Compound & Space group & Theory & Remark & Formation energy [eV/atom] & experimental value \\
\hline
intermetallic Sr$_{2}$AgZn & Amm2 & MS0 & doubtful: it includes the strain energy of another functional's geometry & -0.25 & - \\
intermetallic TiAg$_{8}$ & I4/mmm & DFT (PBEsol) & - & 0.07 & - \\
intermetallic NiCu$_{4}$Al$_{2}$ & R3m & MACE-MPA-0 (machine-learned potential) & - & -0.09 & - \\
intermetallic ZrRuIrAl & F$\bar{4}$3m & SG4 & - & -0.85 & - \\
rubidium vanadium chloride (RbVCl$_{6}$) & C2/m & DFT (PBEsol) & - & -1.30 & - \\
Mg$_{3}$InLa$_{2}$PtLi & Cm & r2SCAN meta-GGA & - & -0.47 & - \\
La3Rh4Ga2 & C2/m & PET-OMat-S (machine-learned potential) & - & -0.77 & - \\
Mg$_{6}$Zn$_{2}$Se$_{5}$STe$_{2}$ & Fmm2 & PBEsol+D3(BJ) & doubtful: it includes the strain energy of another functional's geometry & -0.95 & - \\
Pb$_{4}$SnS$_{2}$Se$_{3}$ & Cm & r2SCAN+rVV10+SOC & doubtful: it includes the strain energy of another functional's geometry & -0.55 & - \\
Sc6ZnTe2 & P-62m & r2SCAN+SOC & doubtful: it includes the strain energy of another functional's geometry & -0.72 & - \\
SbInO3 & R3c & r2SCAN meta-GGA & - & -1.60 & - \\
strontium tantalum oxide (SrTa$_{4}$O$_{11}$) & P6$_{3}$22 & optB86b-vdW & doubtful: it includes the strain energy of another functional's geometry & -3.17 & - \\
intermetallic LaScAgGa & F$\bar{4}$3m & PET-MAD-S 1.6 (machine-learned potential) & - & -0.42 & - \\
Ti$_{8}$Al$_{2}$CN$_{5}$ & P$\bar{3}$m1 & DFT (PBEsol) & - & -1.51 & - \\
rhombohedral LaFeO3 & R-3c & HSE06 hybrid DFT & doubtful: it includes the strain energy of another functional's geometry & -2.72 & LaFeO3 (Pnma): formation enthalpy = -1351 kJ/mol (compiled experimental thermochemistry) \\
intermetallic PdAuAgIn & I$\bar{4}$m2 & optPBE-vdW & doubtful: it includes the strain energy of another functional's geometry & -0.22 & - \\